First-principles data

YInAlN3 [Imm2]
functional: GGA-PBEsol
average volume per atom: 11.8 Å^3/atom

Li2ZnTiH8 [P-1], at a pressure of 10 GPa
functional: GGA-PBEsol
average volume per atom: 6.4 Å^3/atom

MoVB2 [I41md]
functional: SevenNet-0 (machine-learned potential)
average volume per atom: 9.8 Å^3/atom

yttrium niobate (YNbO4) [P2/c], initial symmetry P2/c
functional: GGA-PBEsol
average volume per atom: 12.0 Å^3/atom
measured: YNbO4 (C2/c): volume = 12.36 Å³/atom (diffraction)

TiWAl6 [C2/m]
functional: EAM (force field)
remark: doubtful: it relaxed to a cell whose proportions differ from the given one's by over 8%
average volume per atom: 16.8 Å^3/atom

Fe5CoNi4 [P2/m]
functional: MEAM (force field)
average volume per atom: 11.5 Å^3/atom

Ruddlesden-Popper Ba3Zr2S7 [I4/mmm], -1.6% isotropic strain within the (001) plane
functional: GGA-PBE
average volume per atom: 26.4 Å^3/atom
measured: unstrained Ba3Zr2S7 (I4/mmm): volume = 26.55 Å³/atom (295 K, diffraction)

KLaTe2 [R-3m], uniaxial strain ε = +1% along [1-100]
functional: GGA-PBE
average volume per atom: 39.9 Å^3/atom
measured: unstrained KLaTe2 (R-3m): volume = 38.36 Å³/atom (diffraction)

Ga4TeSe2S [P3m1], -4.5% isotropic strain within the (0001) plane
functional: DFT-LDA
average volume per atom: 22.9 Å^3/atom

Cs3ZnBr5 [I4/mcm], -3% isotropic strain within the (001) plane
functional: PET-OMAD-S (machine-learned potential)
average volume per atom: 36.6 Å^3/atom

ordered W0.75Mo0.25O3 [Pmm2]
functional: PET-MAD-S 1.6 (machine-learned potential)
average volume per atom: 14.0 Å^3/atom

K6NI3 [Fm-3m]
functional: GGA-PBEsol
average volume per atom: 42.5 Å^3/atom